DFT results

BaSrMgB2S6 [Cm], +2% (100) biaxial strain, out-of-plane dimension fixed
functional: r²SCAN
calculated band gap: 2.10 eV

Sc3In3YN7 [R3m]
functional: GGA-PBEsol
mean electron mass: 0.67 m_e

Ba2CaSe3 [P-3m1]
functional: LDA
hole mass (harmonic mean over directions): 0.405 m_e
shear modulus (Hill average): 26.98 GPa
Young's modulus (Hill average): 68.26 GPa
elastic constant C11: 79.79 GPa
elastic constant C12: 27.17 GPa

NbOCl2Br [C2/m], at 4 GPa
functional: DD-r²SCANH
calculated smallest direct gap: 3.611 eV

Ti3Mo2 [R-3m]
functional: HSE06
lowest optical phonon at the zone centre (negative if imaginary): 146.4 cm⁻¹

Rb2ZrClI5 [I4mm]
functional: B3PW91
volume: 45.3 Å³/atom

CaNi2As2 [P-3m1]
functional: HSE06
calculated band gap: 0.00 eV
lab value: CaNi2As2 (I4/mmm): band gap 0 eV (a metal, no gap)

LaScAl2 [Fm-3m]
functional: HISS
density of states within about 0.2 eV of the Fermi level: 0.321 states/eV per atom
mean Fermi velocity: 5.797 10⁵ m/s

Y3InO [Pm-3m]
functional: AM05
volume: 21.1 Å³/atom

BaRu2GeP [I4mm]
functional: HSE06
volume: 20.2 Å³/atom

LaPdCuZn [R3m], biaxially strained by -2.4% in the (11-20) plane
functional: HISS
calculated band gap: 0.00 eV

Rb2AuCuSe2 [C2/m], +2% [100] uniaxial strain, lateral dimensions fixed
functional: r²SCAN
static permittivity: 7.5

GdMnCo4 [F-43m]
functional: GGA-PBEsol
remark: not the ground state
energy of formation: 0.00 eV/atom

ordered Hg0.8Cd0.2S [I-4m2]
functional: HSE06
calculated band gap: 0.68 eV

HfRuFeSi [Imm2]
functional: r²SCAN+rVV10
calculated band gap: 0.59 eV

BeZn3Se2Te2 [Pmm2], external pressure of 4.5 GPa
functional: r²SCAN-L
volume: 22.6 Å³/atom

AgHg2GaTe4 [I-42m], biaxially strained by -1.2% in the (001) plane
functional: BEEF-vdW
volume: 35.1 Å³/atom

KMg2Cd2Sb3 [R-3m]
functional: HSE06
calculated band gap: 0.80 eV

Al4GeO8 [C2/m], +1% uniaxial deformation along [100]
functional: r²SCAN
remark: without LO-TO splitting
top optical phonon: 910 cm-1

W3MoSe8 [P-6m2], on the lattice of W3MoS8
functional: MN12-SX
calculated band gap: 1.19 eV

Sc2AlN3 [I4/mmm], biaxially strained by +2% in the (001) plane
functional: HSE06
strain normal to the (001) plane: -1.279 %

ordered SiS0.5Se1.5 [Cm]
functional: r²SCAN+D3(BJ)
volume: 27.2 Å³/atom

ordered TiTa0.5Nb0.5N2 [P3m1]
functional: SevenNet-l3i5 (machine-learned potential)
remark: without LO-TO splitting
top optical phonon: 661 cm-1

MoPtNi2 [I4/mmm]
functional: GGA-PBEsol
phonon-limited resistivity at 300 K: 16.4 μΩ cm

IGZO [R3m], -3% (0001) biaxial strain, out-of-plane dimension fixed
functional: r²SCAN0
calculated smallest direct gap: 4.263 eV
lab value: unstrained InGaZnO4 (R-3m): band gap 3.5 eV (single crystal)

Au6Cu [P4/mmm]
functional: SevenNet-l3i5 (machine-learned potential)
volume: 18.8 Å³/atom

NbPdGa [Fmm2]
functional: GGA-PBEsol
volume: 15.2 Å³/atom

Sr2NiCuSb2 [P-6m2]
functional: WC
density of states within about 0.2 eV of the Fermi level: 0.559 states/eV per atom

HgZn2Te3 [P3m1], strained +1.2% in shear between [1-100] and [11-20]
functional: Stillinger-Weber (force field)
energy relative to the unstrained cell: 0.281 meV/atom
shear stress: 0.250 GPa

ordered Mg0.5Cd0.25Hg0.25Te [Pm]
functional: SevenNet-0 (machine-learned potential)
energy of formation: -0.56 eV/atom

hafnium monoboride [Cmcm]
functional: RPA@r²SCAN
energy of formation: -0.73 eV/atom
lab value: HfB (phase not stated): formation enthalpy -47 kcal/mol (298 K)

Ru2Cu [I4/mmm]
functional: r²SCAN+rVV10
volume: 12.9 Å³/atom